Simulation summary

compound; symmetry; system; measured; functional; remark; result
Al2Ga6P2Sb5As; Cm; -; -; hybrid DFT (HSE06); doubtful: it includes the strain energy of another functional's geometry; E_f -0.3 eV atom⁻¹
Ba2CaNbS6; C2/m; at 1 GPa; -; DFT (PBEsol); -; average DOS within approximately ±0.2 eV of the Fermi level 0.496 states/eV per atom
Pd2Cu3In2; C2/m; -; -; MACE-MPA-0 (machine-learned potential); -; lowest Γ-point phonon frequency excluding acoustic modes (imaginary reported as negative) 59.53 1/cm
Sc4CdCu2Zn; R-3m; +1.5% biaxial strain in the (0001) plane, other dimensions held; -; DFT-LDA; -; average DOS within approximately ±0.2 eV of the Fermi level 0.965 states/eV per atom
Rh3ReAs4; Pm; +2% biaxial strain in the (001) plane; -; PET-OMAD-S (machine-learned potential); -; average volume per atom 16 Å³/atom
GaBSi4As2; I-4; on the lattice of GaBSi4P2; -; WC; -; average DOS within approximately ±0.2 eV of the Fermi level 0.050 states/eV per atom
SrPdO3; P6_3/mmc; -; -; hybrid DFT (HSE06); -; "calculated lowest direct bandgap 3.535 eV; hole conductivity effective mass (directional harmonic mean) 2.156 m_e"
half-Heusler TiPtGe; F-43m; +1.5% uniaxial strain along [110], other dimensions held; -; DFT (PBEsol); -; calculated lowest direct bandgap 1.734 eV
In4GaAlN6; P3; -; -; CHGNet 0.3.0 (machine-learned potential); -; average volume per atom 14 Å³/atom
B11 TiAg; -; -1.6% uniaxial strain along [110]; unstrained TiAg (P4/mmm): volume 17.17 Å³/atom (diffraction); DFT (PBEsol); -; average volume per atom 17 Å³/atom
HfTaV2C4; C2/m; +1.5% uniaxial strain along [100]; -; DFT (r2SCAN); -; average volume per atom 10 Å³/atom
Mg3ZnO4; Pmmm; +2% biaxial strain in the (100) plane, other dimensions held; -; HSE06@PBE; -; calculated lowest direct bandgap 5.006 eV